MoReP2 (P-3m1) | SevenNet-l3i5 (machine-learned potential) (remark: without LO-TO splitting) | ω_max(Γ): 432 cm^-1
Mg2Mn2N (P4/mmm) | TPSS | net magnetic moment μ: 0.0 μB per atom
Fe2GeC4 (Fd-3m), on the lattice of Fe2GeO4 | optB88-vdW | net magnetic moment μ: 0.4 μB per atom
chalcopyrite CdGeAs2 | HSE06@PBE | calculated E_gap: 0.2 eV [expt.: band gap = 0.53 eV (chalcopyrite, 298 K)]
Mg3ZnO4 (Pm-3m), +0.8% biaxial strain in the (001) plane | HSE06@PBE | calculated E_gap: 3.9 eV
Au4InAg (R3) | PET-OMAD-S (machine-learned potential) | ΔEf: -0.1 eV per atom
Sn2SSe3 (P-3m1) | PBE+D3(BJ) | mass per unit volume: 5.944 g cm⁻³ | mean nearest-neighbour distance: 2.764 Å | lattice parameter a: 3.785 Å | c: 22.81 Å | ⟨dNN⟩ (Sn site, 6-fold coordination): 2.780 Å
InGa2Al3N6 (P3m1), -2% uniaxial strain along [0001] | DFT (PBEsol) | calculated lowest direct band-gap energy E_dir: 1.309 eV
Ge2As2Te5 (P-3m1), -3% biaxial strain in the (0001) plane | DFT-LDA | cell volume per atom: 25 Å³ per atom
CoNiB (Fmmm), -1.2% biaxial strain in the (100) plane | DFT (PBEsol) | calculated E_gap: 0.0 eV
MnFe3 (Pm-3m), +1% biaxial strain in the (001) plane | MACE-MPA-0 (machine-learned potential) | cell volume per atom: 11 Å³ per atom
Ru3PtRh2 (P3m1), -2% biaxial strain in the (0001) plane | PET-OMat-S (machine-learned potential) | strain-induced change in total energy: 18.88 meV/atom | average in-plane normal stress (+ tensile, − compressive): -11.24 GPa
CdCl2-type NiCl2 (R-3m), +2% biaxial strain in the (0001) plane, other dimensions held | r2SCAN+rVV10 | lowest ω_opt(Γ) (< 0 if imaginary): 171.5 cm^-1
TiTaNbCo9 (Amm2), +1% uniaxial strain along [100] | DFT (PBE) (remark: doubtful) | net magnetic moment μ: 0.3 μB per atom
Ni4MnCu3 (I4/mmm), +1% biaxial strain in the (001) plane | DFT (PBE) (remark: doubtful) | electronic DOS in a window of about ±0.2 eV centered on the Fermi energy: 0.930 states/eV per atom | spin polarization around the Fermi energy: -28.12 %
A15 Ta3Sn | MACE-MPA-0 (machine-learned potential) | cell volume per atom: 19 Å³ per atom [expt.: volume = 18.36 Å³/atom (diffraction)]
W2S3Te (Imm2), +0.8% biaxial strain in the (010) plane | PBE+D3(BJ) | strain-induced change in total energy: 1.811 meV/atom | average in-plane normal stress (+ tensile, − compressive): 1.956 GPa
ScInO3 (R3c), -4.5% biaxial strain in the (0001) plane | DFT-LDA | calculated lowest direct band-gap energy E_dir: 3.003 eV
MnFe2Co2 (Fmmm), +1.5% biaxial strain in the (001) plane | MACE-MPA-0 (machine-learned potential) (remark: doubtful: it relaxed to a cell whose proportions differ from the given one's by over 8%) | strain-induced change in total energy: 3.664 meV/atom | average in-plane normal stress (+ tensile, − compressive): 3.319 GPa
MnPSe3 (C2) | SCAN (remark: doubtful: the gap is so narrow that the bands may be crossed or inverted) | calculated E_gap: 0.0 eV [expt.: MnPSe3 (R-3): optical gap = 2.27 eV (at an unstated temperature, by optical absorption)]
Sr2PdO3 (Immm) | DFT (PBEsol) | lowest ω_opt(Γ) (< 0 if imaginary): -138.3 cm^-1
D023 ZrAl3 (I4/mmm), at 2.5 GPa | DFT (PBEsol) | electronic DOS in a window of about ±0.2 eV centered on the Fermi energy: 0.269 states/eV per atom
NaLiCl2 (P4/mmm) | TPSS (remark: doubtful) | lowest ω_opt(Γ) (< 0 if imaginary): -49.50 cm^-1
rock-salt PbS, +4.5% uniaxial strain along [110] | PET-OMAD-S (machine-learned potential) | strain-induced change in total energy: 7.057 meV/atom | uniaxial stress (tension positive): 2.018 GPa